## monoclinic C₁₀H₄N₄S₄ (space group P2₁/c, No. 14)
HSE06+D3(BJ) results
theoretical E_gap: 2.25 eV
experiment: optical gap 2.61 eV (powder, diffuse reflectance)

## hexagonal NbLiS₂ (space group P6̄m2, No. 187)
HSE06 results
theoretical E_gap: 0.87 eV